DFT results

With GFN1-xTB (tight binding), we obtain for C [Fmmm, no. 69] (+4.5% [010]/[001] shear strain) (remark: without LO-TO splitting) an ω_max(Γ) of 1500 1/cm. As measured, C (Fmmm) has a highest zone-centre phonon of 1584 cm⁻¹ (nanostructure, Raman).